Simulation summary

crystal & space group & theory & ΔEf [eV/atom] & measured \\
\hline
IrSi & Pnma & optB86b-vdW on r2SCAN geometries & -0.65 & formation enthalpy -133.89 kJ/mol, or -0.69383 eV/atom \\
OsAl & Pm-3m & PBEsol on r2SCAN geometries & -0.35 & formation enthalpy -77 kJ/mol, or -0.399 eV/atom (powder, direct synthesis calorimetry) \\